* Be(NH2)Br in C2221, orthorhombic: r2SCAN+rVV10 computed band gap of a free layer 5.89 eV
* K2Cd2MnS4 in C2/c, monoclinic: r²SCAN formation energy -1.1 eV/atom
* AlSeCl in Pmn21, orthorhombic: r2SCAN+rVV10 magnetic moment 0.0 μB/atom
* Bi2MnGaO6 in C2/c: r2SCAN+U+rVV10 density 8.77 g/cm³, energy above competing phases 40 meV/atom
* LaRu3B2 in P6/mmm, compare: mixture: PBEsol against the same mixture energy in PBEsol above the mixture of its competing phases 2 meV per atom
* BaCa2P2 in P-3m1, trigonal: r²SCAN magnetic moment 0.0 μB/atom
* LiFe3O6 in R3, rhombohedral: r²SCAN magnetic moment 0.3 μB/atom
* BiMn3Te2 in R-3m, rhombohedral: r²SCAN volume 24 Å³/atom
* Ba4MgZr3O11 in Amm2, orthorhombic: r²SCAN density 5.69 g/cm³, cohesive energy 6.40 eV/atom
* iron chromium sulfide in R-3m, rhombohedral: PBE formation energy -0.6 eV/atom [experiment: FeCr2S4 (Fd-3m): formation enthalpy -488 kJ/mol (at 298 K, by galvanic cell measurements)]
* Li2Yb3MgSn3 in P-6m2, hexagonal: r²SCAN formation energy -0.6 eV/atom
* Sr3TaO4(PO4) in R3m, rhombohedral: r2SCAN+rVV10 density 5.45 g/cm³, energy above competing phases 104 meV/atom, cohesive energy 6.31 eV/atom
* Sr2MgH6 in P-3m1: HSE06 computed least direct gap 4.14 eV
* RbSb2O5F in I41md, tetragonal: diffusion Monte Carlo on cohesion (with LDA's fixed nodes) cohesive energy by diffusion Monte Carlo 4.25 eV per atom
* Tl2Ba2Se3 in R-3m: r2SCAN+rVV10 formation energy -1.5 eV/atom
* FeCrO4 in I41md: r2SCAN+U formation energy -1.6 eV/atom
* CaBi3 in P63/mmc: r²SCAN volume 31 Å³/atom
* lithium hexafluorotantalate in R-3, rhombohedral: HSE06 computed band gap 8.7 eV
* MgTiNbSn in Ama2, orthorhombic: r²SCAN formation energy -0.1 eV/atom
* Cs2NaAcI6 in C2/m, monoclinic: r2SCAN+rVV10 volume 48 Å³/atom
* Ti2ReNi in Fm-3m, cubic: r²SCAN density 9.94 g/cm³, cohesive energy 5.84 eV/atom, states at Fermi level 0.67 per eV per atom
* RbNaSeO3 in P63mc, hexagonal: PBE formation energy -1.4 eV/atom
* Ba2YGaTe5 in P-1, triclinic: r²SCAN magnetic moment 0.0 μB/atom
* Rb2LiCrBr6 in P-3m1, trigonal: r2SCAN+rVV10 largest atomic moment 2.84 μB, magnetisation 0.00 T, lead of parallel spins over the best other order -3 meV per magnetic atom